Calculated properties

crystal  space group  case  theory  remark  result  experiment
hexagonal Hf3 In1  P6_3/mmc, hexagonal  -  DFT (PBEsol)  -  formation energy from the elements -0.18 eV atom⁻¹  -
monoclinic Cd2 O5 U1  C2/c, monoclinic  (001)-plane biaxial strain: +3%, cell clamped out of plane  DFT (r2SCAN)  -  ε(0) 16.0  -
orthorhombic N6 O1 Sb4  Pnnm, orthorhombic  -  B1WC  -  calculated band gap Eg 2.35 eV  -
TiNb2Ge  Cmcm  -  WC  doubtful: it includes the strain energy of another functional's geometry  formation energy from the elements -0.30 eV atom⁻¹  -
rhombohedral C1 S14  R-3m, rhombohedral  (0001)-plane biaxial strain: +3%, cell clamped out of plane  DFT (LDA)  -  hole effective mass (harmonic mean over directions) 3.334 m_0  -
tetragonal S1 Sb1 Sc1  P4/nmm, tetragonal  -  DFT (r2SCAN)  -  calculated density 5.045 g/cc; average nearest-neighbour interatomic distance 2.641 Å; a-axis length 3.992 Å; lattice constant c 8.210 Å; mean distance between the antimony site and the 4 closest atoms 2.823 Å  -
hcp Cu  P63/mmc  -  DFT (LDA)  -  DOS within ~0.2 eV of EF 0.322 states/eV per atom; average vF 9.983 10⁵ m/s  -
TaPCl  Cm  -2% biaxial strain in the (001) plane  MS0  -  DOS within ~0.2 eV of EF 0.342 states/eV per atom  -
YNiIn  Pnma  -  PET-OMat-S (machine-learned potential)  without LO-TO splitting  highest optical phonon frequency at Γ 186 1/cm  -
orthorhombic Mg1 O5 Zn4  Immm, orthorhombic  -  MACE-MPA-0 (machine-learned potential)  -  formation energy from the elements -1.72 eV atom⁻¹  -
hexagonal C2 Si1 Ta6  P-6, hexagonal  -  r²SCAN+rVV10  doubtful: it includes the strain energy of another functional's geometry  formation energy from the elements -0.22 eV atom⁻¹  -
C14H8Se2  P21/c  +1% biaxial strain in the (100) plane  HSE06+D3(BJ)  -  calculated band gap Eg 3.15 eV  -
GaInCr2O8  P-3m1  -  SevenNet-l3i5 (machine-learned potential)  -  lowest optical phonon frequency at Γ (imaginary shown as negative) -77.70 1/cm  -
MoSn3Se8  -  sheet  DFT (PBEsol)  not the ground state  total magnetic moment per atom 0.07 μ_B/atom  -
cubic Ca1 Fe1 O6 Pb1 Sr1  F-43m, cubic  -  DFT (r2SCAN)  -  volume 12.9 Å^3/atom  -
orthorhombic Cs1 Hg1 Se3 Y1  Cmcm, orthorhombic  +1.5% [010] uniaxial strain  DFT (PBEsol)  -  hole effective mass (harmonic mean over directions) 0.394 m_0; strain energy per atom 0.557 meV atom⁻¹; uniaxial stress (tension positive) 0.422 GPa  -
hexagonal As1 C2 Cd1 Ta4  P-6m2, hexagonal  -  r²SCAN+rVV10  -  DOS within ~0.2 eV of EF 0.316 states/eV per atom  -
orthorhombic F5 I1  Cmc2_1, orthorhombic  -  PET-OMat-S+D3(BJ) (machine-learned potential)  -  volume 17.0 Å^3/atom  F5 I1 (C2/c): volume 15.91 Å³/atom (diffraction)
tetragonal Cu1 In1 Ni2  I-4m2, tetragonal  -  DFT (r2SCAN)  -  DOS within ~0.2 eV of EF 0.553 states/eV per atom; average vF 5.177 10⁵ m/s  -
monoclinic Cr1 Hf1 N3 Nb1  C2, monoclinic  -  DFT (PBEsol)  -  total magnetic moment per atom 0.32 μ_B/atom  -
hexagonal Al3 Ti4  P6/mmm, hexagonal  -1% [11-20] uniaxial strain  SevenNet-0 (machine-learned potential)  -  strain energy per atom 0.504 meV atom⁻¹; uniaxial stress (tension positive) -0.971 GPa  -
monoclinic Br4 K1 Sb1  C2/m, monoclinic  -  HSE06+D3(BJ)  -  formation energy from the elements -1.23 eV atom⁻¹  -
monoclinic Hf1 Se2 Te6 Ti2 Zr1  Pm, monoclinic  -  vdW-DF  -  DOS within ~0.4 eV of EF 0.428 states/eV per atom  -
tetragonal Al1 Co1 Cu1  I4mm, tetragonal  -  MACE-MPA-0 (machine-learned potential)  without LO-TO splitting  highest optical phonon frequency at Γ 284 1/cm  -
rhombohedral Ca1 Cd1 H1 P1  R-3m, rhombohedral  -  DFT (PBEsol)  -  lowest optical phonon frequency at Γ (imaginary shown as negative) 73.37 1/cm; orientationally averaged electronic relative permittivity εr,∞ 9.214; mean long-wavelength refractive index 3.035  -
rhombohedral Cd2 S1 Te1  R3m, rhombohedral  -  DFT (PBEsol)  without LO-TO splitting  highest optical phonon frequency at Γ 258 1/cm  -
Sc2V3Cu  R-3m  -  DFT (PBEsol)  -  DOS within ~0.2 eV of EF 1.153 states/eV per atom  -
trigonal Co1 F6 Na1 Rh1  P312, trigonal  constrained to the AgCoRhF6 lattice  DFT (r2SCAN)  -  maximum atom-resolved spin moment 2.762 μB; median optical excitation energy 7.948 eV  -
Ti2Ru7  Fmmm  +0.5% uniaxial strain along [001]  CHGNet 0.3.0 (machine-learned potential)  -  strain energy per atom 0.181 meV atom⁻¹; uniaxial stress (tension positive) 0.807 GPa  -
monoclinic Mo1 O6 Pb3  C2/m, monoclinic  biaxial ε∥ = -1%, (001) plane  hybrid DFT (HSE06)  -  a-axis length 9.829 Å; cell length b 5.718 Å; lattice constant c 6.399 Å; calculated density 8.781 g/cc; average nearest-neighbour interatomic distance 2.063 Å; minimum first-shell distance around O 1.849 Å  -
rhombohedral Bi1 Ga1 S2  R-3m, rhombohedral  -  DFT (r2SCAN)  -  volume 23.8 Å^3/atom  -
orthorhombic Ni1 Pt1 Si4  P2_12_12, orthorhombic  -  DFT (PBEsol)  -  DOS within ~0.4 eV of EF 0.343 states/eV per atom; Voigt–Reuss–Hill shear modulus 65.57 GPa; isotropic Young's modulus in the Voigt–Reuss–Hill (VRH) scheme 172.7 GPa; ν (Hill average) 0.317; longitudinal sound velocity vl (polycrystalline) 5.941 km s⁻¹; polycrystalline shear wave velocity 3.076 km s⁻¹  -